Calculated properties

Q: What does r2SCAN meta-GGA give for the (101) surface of CuAl2-type Ta2Ni (I4/mcm) (no spin)?
A: The work function is 4.34 eV.

Q: What does r²SCAN+rVV10 give for the (31-1) surface of ZnSnSbP (Cc, no. 9)?
A: The surface energy is 0.75 J/m².

Q: What does r2SCAN meta-GGA give for NaCu<sub>2</sub>O<sub>2</sub> (Pnma, no. 62)?
A: The formation energy is -1.01 eV per atom.

Q: What does r2SCAN meta-GGA give for the (021) surface of Ba<sub>2</sub>Rh<sub>3</sub>Sn<sub>5</sub> (Ibam, no. 72)?
A: The work function is 3.61 eV.

In experiments on MoAlB (Cmcm), the shear modulus is 151.2 GPa (layered orthorhombic MoAlB, ceramic, 300 K, resonant ultrasound spectroscopy) and the Young's modulus is 372.9 GPa (layered orthorhombic MoAlB, ceramic, 300 K, resonant ultrasound spectroscopy).
Q: What does r2SCAN meta-GGA give for MoAlB MAB phase (Cmcm)?
A: The shear modulus is 154 GPa and the Young's modulus is 377 GPa.

Task: estimate the HSE06 hybrid DFT result for Cr<sub>5</sub>(PO<sub>4</sub>)<sub>4</sub> (P-1, no. 2).
Answer: magnetic moment 0.00 μB per atom

Q: What does HSE06 hybrid DFT give for ordered Ba<sub>0.5</sub>Sr<sub>0.5</sub>O (R-3m, no. 166)?
A: The calculated band gap is 4.00 eV.

Q: What does r2SCAN meta-GGA give for RbLiHgS2 (I-4m2)?
A: The volume is 24.4 Å³ per atom.

Q: What does r2SCAN meta-GGA give for Ca<sub>5</sub>Si<sub>3</sub> (I4/mcm, no. 140)?
A: The magnetic moment is 0.00 μB per atom.

Q: What does r2SCAN meta-GGA give for tetragonal gamma-lithium aluminum oxide?
A: The shear modulus is 55 GPa and the Young's modulus is 139 GPa.

Task: estimate the r²SCAN+rVV10 result for ThSiTe (I4/mmm, no. 139).
Answer: bulk modulus 81 GPa

Q: What does r2SCAN meta-GGA give for MoAlGe (Fdd2)?
A: The magnetic moment is 0.00 μB per atom.

Q: What does r²SCAN+rVV10 give for the (100) surface of PdSe<sub>6</sub>I<sub>2</sub> (P-1, no. 2)?
A: The surface energy is 0.19 J/m².

Task: estimate the r²SCAN+rVV10 result for NaInTe<sub>2</sub> (I4/mcm, no. 140).
Answer: magnetic moment 0.00 μB per atom

Q: What does r2SCAN meta-GGA give for LuCrO3 (Pnma)?
A: The formation energy is -3.18 eV per atom.

Q: What does r2SCAN meta-GGA give for Hf<sub>3</sub>Te<sub>4</sub> (P6<sub>3</sub>/m, no. 176)?
A: The calculated band gap is 0.00 eV.

Task: estimate the r2SCAN meta-GGA result for CeCr<sub>2</sub>Si<sub>2</sub>C (P4/mmm, no. 123).
Answer: density 6.06 g/cm³, energy above competing phases -36 meV/atom, cohesive energy 5.09 eV/atom and states at Fermi level 0.75 per eV per atom

When V2O3 (α-Al2O3 type (trigonal), R-3c) is measured, the shear modulus is 81.2 GPa (single crystal, 298 K, Hill average, ultrasonic pulse).
Task: estimate the r²SCAN+U result for vanadium(III) oxide (Ibca, no. 73).
Answer: shear modulus 87 GPa and Young's modulus 229 GPa

Q: What does HSE06 hybrid DFT give for CuZn<sub>2</sub>AlSe<sub>4</sub> (Cm, no. 8)?
A: The calculated band gap is 1.72 eV.

Task: estimate the HSE06 hybrid DFT result for NaTl<sub>2</sub>InF<sub>6</sub> (Fm-3m, no. 225).
Answer: calculated band gap 5.49 eV

Task: estimate the r²SCAN+rVV10 result for HgSO4·H2O (Pna21).
Answer: volume 10.4 Å³ per atom

Q: What does HSE06 hybrid DFT give for Ca<sub>6</sub>ZrS<sub>8</sub> (Fm-3m, no. 225)?
A: The calculated band gap is 3.08 eV.

Task: estimate the r2SCAN meta-GGA result for Fe5Co6Si (Immm).
Answer: volume 11.3 Å³ per atom

Task: estimate the r2SCAN meta-GGA result for Ca4N2BrF (Pm).
Answer: formation energy -1.89 eV per atom